{"compound": "LuAg2", "space_group": "I4/mmm", "method": "B3LYP", "formation energy [eV atom⁻¹]": -0.35}
{"compound": "scheelite-type MoPbO4", "system": "single point on the r2SCAN geometry", "method": "PBEsol-1/2", "calculated band gap [eV]": 3.94}
{"compound": "spinel In2CdS4", "method": "optB86b-vdW", "formation energy [eV atom⁻¹]": -0.65}
{"compound": "AlCr2C MAX phase", "method": "SCAN", "mean atomic volume [A^3/atom]": 11.2}
{"compound": "GdK3F6", "space_group": "P21/c, No. 14", "method": "DFT (PBEsol)", "remark": "without LO-TO splitting", "top zone-centre optical mode [1/cm]": 453}
{"compound": "EuKPSe4", "space_group": "P21/m, No. 11", "system": "lattice parameters and atomic positions from r2SCAN+rVV10", "method": "HISS", "calculated E_g (direct) [eV]": 2.20, "experiment": "band gap 1.88 eV"}
{"compound": "Ru3Ba4O10", "space_group": "Cmce, No. 64", "method": "MS2", "lattice parameter a [Å]": 5.795, "b lattice parameter [Å]": 13.190, "c-axis length [Å]": 13.055, "experiment": "a = 5.759, b = 13.228, c = 13.034 Å (single crystal, 20 K, synchrotron single-crystal X-ray diffraction, on the paper's own axes)"}
{"compound": "ZnBr2", "space_group": "I41/acd, No. 142", "method": "revPBE", "remark": "it relaxed far from the starting structure", "lattice parameter a [Å]": 13.780, "c-axis length [Å]": 21.687, "experiment": "a = 11.434, c = 21.8 Å"}
{"compound": "rhombohedral PbCs4Br6", "method": "r2SCAN-L", "mean atomic volume [A^3/atom]": 43.1, "experiment": "volume 42.74 Å³/atom (293 K, diffraction)"}
{"compound": "tetragonal TlSe", "space_group": "I4/mcm", "method": "AM05", "formation energy [eV atom⁻¹]": -0.25, "experiment": "formation enthalpy -14.57 kcal/mol (298 K)"}
{"compound": "full-Heusler InMnCu2", "method": "r2SCAN+D4", "net magnetization [Bohr magnetons per atom]": 1.00, "experiment": "saturation moment per atom 1 μB"}
{"compound": "Al3Pt2", "space_group": "P-3m1, No. 164", "method": "rVV10", "formation energy [eV atom⁻¹]": -0.93, "experiment": "formation enthalpy -475 kJ/mol (quoted from the de Boer and Pretorius compilations)"}
{"compound": "RbTi2P3O12", "space_group": "R-3c, No. 167", "method": "revPBE", "lattice parameter a [Å]": 8.500, "c-axis length [Å]": 23.939, "experiment": "a = 8.29, c = 23.53 Å (295 K, diffraction)"}
{"compound": "Fe2VSn", "space_group": "Fm-3m", "method": "DFT (PBE)", "formation energy [eV atom⁻¹]": -0.03}
{"compound": "orthorhombic CuGeO3", "method": "r2SCAN+rVV10", "calculated band gap [eV]": 1.65, "experiment": "optical gap 3.5 eV (roughly, at an unstated temperature, from the absorption edge)"}
{"compound": "B6O", "space_group": "R-3m", "method": "HSEsol", "effective isotropic shear modulus μ [GPa]": 223, "isotropic modulus of elasticity E [GPa]": 513, "Poisson's ratio (polycrystalline average)": 0.151, "elastic stiffness coefficient c11 [GPa]": 633, "elastic stiffness coefficient c12 [GPa]": 137, "elastic stiffness coefficient c13 [GPa]": 52.3, "experiment": "shear modulus 204 GPa, Young's modulus 459 GPa (ceramic, 298 K, with <1% B2O3, extrapolated to zero porosity)"}